Simulation summary

According to PBEsol, Sc2YN3 (Immm) has a bulk modulus of 194 GPa.

At the PBE level, Nb2S5 (I4/mmm) shows a density of states within about 0.2 eV of the Fermi level of 0.453 states/eV per atom.

At the PBEsol level, MgSnH3 (Cmcm) shows a longest distance from Sn to its first shell of neighbours of 2.508 Å.

According to PBE, L1₂-ordered Pt3Ag has a formation energy of 0.03 eV per atom.

According to HSE06, K4MoPtF12 (R-3m) has a theoretical band gap of 2.27 eV.

At the PBE+D3 level, CdZnS2 (P-4m2) (at 3 GPa) shows a hole mass (harmonic mean over directions) of 0.327 m_e.

According to rSCAN, In3PAs2 (P3m1) has a formation energy of -0.37 eV per atom.

According to PBEsol, Sn2SiGe3 (Imm2) (under biaxial strain of +0.5% in the (001) plane) has a density of states within about 0.2 eV of the Fermi level of 0.061 states/eV per atom, an energy relative to the unstrained cell of 0.344 meV/atom and a mean in-plane stress, positive in tension of 0.493 GPa.

At the PBE level, cubic perovskite SrNbO3 (under biaxial strain of +0.75% in the (110) plane) shows a density of states within about 0.2 eV of the Fermi level of 0.252 states/eV per atom, an energy relative to the unstrained cell of 1.215 meV/atom and a mean in-plane stress, positive in tension of 2.100 GPa.

Measurements on unstrained LaAlO3 (Pm-3m) find a volume of 11.11 Å³/atom (diffraction). According to LDA, cubic perovskite lanthanum aluminium oxide (uniaxial strain ∥ [111]: -1.5%) has a volume of 10.4 Å³ per atom.

According to WC, TiCoCu2 (Pmmm) (ε = +1.5% along [100], all other strain components zero) has a magnetic moment of 0.09 μB per atom.

According to LDA, Ba2Zr2Co3O8 (I4/mmm) has a magnetic moment of 0.18 μB per atom.

In experiments on V2N (hexagonal, P-31m), the density is 5.99 g/cm³ (theoretical density). At the PBEsol level, divanadium nitride (P-3m1) shows a density of 6.244 g/cm³, a mean distance to the nearest neighbour of 1.976 Å, a lattice constant a of 2.852 Å, a lattice constant c of 4.376 Å and a mean distance from the V site to its 3 nearest neighbours of 1.976 Å.

When unstrained SrF2 (Fm-3m) is measured, the volume is 16.26 Å³/atom (diffraction). At the PBE+D3(BJ)+SOC level, cubic strontium difluoride (under biaxial strain of +1% in the (110) plane) shows a volume of 16.4 Å³ per atom.

At the PBEsol level, MgSiNSb (P3m1) (uniaxial strain ∥ [0001]: +1%) shows a lattice constant a of 3.748 Å, a lattice constant c of 6.477 Å, a density of 3.966 g/cm³, a mean distance to the nearest neighbour of 2.042 Å, a shortest distance from N to its first shell of neighbours of 1.712 Å and a longest distance from N to its first shell of neighbours of 1.712 Å.

At the PET-MAD-S 1.6+D3(BJ) (machine-learned potential) level, Ru4GeSi3 (R3) (under biaxial strain of +1.2% in the (11-20) plane) shows a lowest optical phonon at the zone centre (negative if imaginary) of 125.2 cm⁻¹.

According to HSE06, FeNiTi2O6 (R3) has a largest spin moment on one atom of 3.676 μB.

At the PBE level, Mo3InSe3 (P6_3/m) (uniaxial strain ∥ [11-20]: -3%) shows an energy relative to the unstrained cell of 1.844 meV/atom and a uniaxial stress, positive in tension of -0.815 GPa.

According to SevenNet-0 (machine-learned potential), AgIn2Sn2 (I4mm) (under biaxial strain of -0.75% in the (001) plane) has a volume of 25.6 Å³ per atom.

At the r2SCAN level, Ga4Al2P5As (Pmm2) shows a volume of 20.7 Å³ per atom.

At the PBEsol level, RuCo2 (P-3m1) (remark: not the ground state) shows a density of 10.55 g/cm³, a mean distance to the nearest neighbour of 2.470 Å, a lattice constant a of 2.554 Å, a lattice constant c of 6.102 Å and a mean distance from the Ru site to its 12 nearest neighbours of 2.554 Å.

As measured, unstrained CsCl (Pm-3m) has a band gap of 8.3 eV. At the r2SCAN level, B2 caesium chloride (under biaxial strain of +1.5% in the (110) plane) shows a theoretical smallest direct gap of 5.849 eV.

According to r2SCAN, SnCd3Se2Te2 (C2/m) (remark: doubtful) has a density of states within about 0.2 eV of the Fermi level of 0.097 states/eV per atom.

At the HSE06+D3(BJ)-ATM level, Ba3In2O5Cl2 (I4/mmm) shows a theoretical smallest direct gap of 4.041 eV.